Computed values

hybrid DFT (HSE06) predicts that zircon-type HfSiO4 has a mean atomic volume of 10.8 Å3/atom. In the lab, HfSiO4 (I41/amd) shows a volume of 10.73 Å³/atom (diffraction).
DFT (PBEsol) gives SnSi (Cm) (remark: doubtful: it relaxed to a cell whose proportions differ from the given one's by over 8%) a mean atomic volume of 26.7 Å3/atom.
OFR2 gives TaAs2 (P6222) a mean atomic volume of 16.6 Å3/atom.
DFT (PBEsol) predicts that CaCuP (P63/mmc) has a mean atomic volume of 17.8 Å3/atom.
DFT (PBEsol) gives Sr5MgO6 (C2/m) (+1% biaxial strain in the (100) plane) a mean atomic volume of 15.8 Å3/atom.
DFT-LDA predicts that 1T-TiSe2 (uniaxial strain ε = +1.2% along [11-20]) has a mean atomic volume of 19.9 Å3/atom. In the lab, unstrained TiSe2 (P-3m1) shows a volume of 21.60 Å³/atom (diffraction).
DFT (r2SCAN) predicts that In3Al3NP5 (P3m1) (at 3 GPa) has a mean atomic volume of 20.6 Å3/atom.
PET-OMAD-S (machine-learned potential) gives Li3Sb (Immm, No. 71) a mean atomic volume of 17.0 Å3/atom. In the lab, Li3Sb (Fm-3m) shows a volume of 17.64 Å³/atom (diffraction).